Ge9Si7 [P3m1, #156]
functional: HSE06
calculated smallest valence-to-conduction band gap at the same k-point: 1.154 eV

AlSiO3 [P-31m]
functional: r2SCAN-L
calculated smallest valence-to-conduction band gap at the same k-point: 5.941 eV

alpha-cristobalite GeO2 [P41212, #92], +1% uniaxial deformation along [100]
functional: HSE06
calculated smallest valence-to-conduction band gap at the same k-point: 5.538 eV
strain energy: 0.147 meV atom⁻¹
uniaxial stress σ (positive in tension): 0.510 GPa
measured: unstrained GeO2 (rutile, P42/mnm): band gap 4.68 eV

ZnAl2Se4 [R-3m], +3% biaxial strain in the (0001) plane
functional: rev-vdW-DF2
calculated smallest valence-to-conduction band gap at the same k-point: 0.814 eV
measured: unstrained ZnAl2Se4 (I-4): band gap 3.52 eV (13 K, optical energy gap)

C13H11Br2N2Sb [Cm, #8]
functional: HSE06
calculated smallest valence-to-conduction band gap at the same k-point: 3.005 eV

WMo3S2Se6 [P3m1, #156]
functional: r2SCAN+D3(BJ)
calculated smallest valence-to-conduction band gap at the same k-point: 1.031 eV

C6H12Cl2HgN4Te3 [P-1, #2]
functional: DD-r2SCANH
calculated smallest valence-to-conduction band gap at the same k-point: 3.677 eV

W3MoO12 [I4mm, #107]
functional: GW (G0W0@HSE06)
calculated smallest valence-to-conduction band gap at the same k-point: 1.444 eV

tetragonal CHN
functional: rev-vdW-DF2
calculated smallest valence-to-conduction band gap at the same k-point: 6.669 eV

C6H12Te2 [P-1]
functional: MGGAC
calculated smallest valence-to-conduction band gap at the same k-point: 1.436 eV

Sr2Ca2Bi2Se [I4/mmm, #139], at a pressure of 1 GPa
functional: PBEsol
calculated smallest valence-to-conduction band gap at the same k-point: 0.522 eV

Sn2GeS6 [R-3, #148], at a pressure of 4 GPa
functional: HSE06
calculated smallest valence-to-conduction band gap at the same k-point: 2.113 eV

Cd4ZnS3Te2 [Cm, #8]
functional: HSE06
calculated smallest valence-to-conduction band gap at the same k-point: 1.489 eV

LiAgAl2Sn2Se8 [Imm2, #44], +0.5% uniaxial deformation along [001]
functional: HSE06
calculated smallest valence-to-conduction band gap at the same k-point: 0.894 eV
median optical transition energy: 5.351 eV

CF4 phase II, at a pressure of 2 GPa
functional: r2SCAN+D3(BJ)
calculated smallest valence-to-conduction band gap at the same k-point: 10.85 eV

LiGaCl4 [I-4], at 2 GPa
functional: DD-RSH-CAM
calculated smallest valence-to-conduction band gap at the same k-point: 8.225 eV

C18H4Cl4N4S4 [P-1, #2], at a pressure of 1.5 GPa
functional: PBEsol+D3
calculated smallest valence-to-conduction band gap at the same k-point: 1.232 eV

C2H4O2SSe [Pc]
functional: HSE06+D3
calculated smallest valence-to-conduction band gap at the same k-point: 4.644 eV
directional harmonic mean hole mass ⟨1/m_h*⟩⁻¹: 1.675 m_e

PbV2O6 [P-31m]
functional: rMS-RPBEl
calculated smallest valence-to-conduction band gap at the same k-point: 0.979 eV
measured: PbV2O6 (Pnma): band gap 2.6 eV

Ag2SnSSe2 [Cmc21, #36]
functional: B3PW91
calculated smallest valence-to-conduction band gap at the same k-point: 1.289 eV

C22H4F8O2 [P-1], at 6 GPa
functional: HISS
calculated smallest valence-to-conduction band gap at the same k-point: 2.599 eV

Mg2PbZnS4 [P3m1]
functional: HSE06
calculated smallest valence-to-conduction band gap at the same k-point: 2.341 eV
directional harmonic mean hole mass ⟨1/m_h*⟩⁻¹: 1.650 m_e

TlGaSSe [P3m1, #156]
functional: B1WC
calculated smallest valence-to-conduction band gap at the same k-point: 0.992 eV

Mg4CdTe5 [P3m1, #156]
functional: LDA
calculated smallest valence-to-conduction band gap at the same k-point: 1.377 eV